First-principles data

At the r2SCAN meta-GGA level, Fr2Se3 (Cmc21) shows a mean atomic volume of 41 A^3/atom. At the r2SCAN+D3(BJ)-ATM level, Ca2LaTaO6 (C2/m) shows a mean atomic volume of 14 A^3/atom. According to GGA-PBEsol, Al<sub>2</sub>Ti<sub>3</sub> (C2/m) has a mean atomic volume of 16 A^3/atom. According to GGA-PBEsol, L12 SnPd<sub>3</sub> has a mean atomic volume of 16 A^3/atom. Measurements on it find a volume of 15.61 Å³/atom (diffraction). At the PET-OMat-S (machine-learned potential) level, MoNiCu2 (P4mm) shows a mean atomic volume of 13 A^3/atom. According to HSE06 hybrid DFT, TiAg<sub>2</sub>MgS<sub>4</sub> (I-4) has a mean atomic volume of 23 A^3/atom. At the GGA-PBEsol level, Hg<sub>5</sub>CdTe<sub>6</sub> (P31m) shows a mean atomic volume of 35 A^3/atom. According to r2SCAN meta-GGA, Pd<sub>5</sub>YMgAs<sub>2</sub> (P4/mmm) has a mean atomic volume of 17 A^3/atom. At the PET-MAD-S 1.6 (machine-learned potential) level, Ba<sub>2</sub>Te<sub>2</sub>SeS<sub>3</sub> (Amm2) shows a mean atomic volume of 29 A^3/atom. At the r2SCAN meta-GGA level, In<sub>2</sub>Cu<sub>2</sub>Te<sub>3</sub>S (C2) shows a mean atomic volume of 28 A^3/atom. At the rVV10 level, TiSn4Se10 (C2/m) shows a mean atomic volume of 26 A^3/atom. According to PBE0, delafossite AgInO2 (R-3m) has a mean atomic volume of 15 A^3/atom. When it is measured, the volume is 14.63 Å³/atom (diffraction).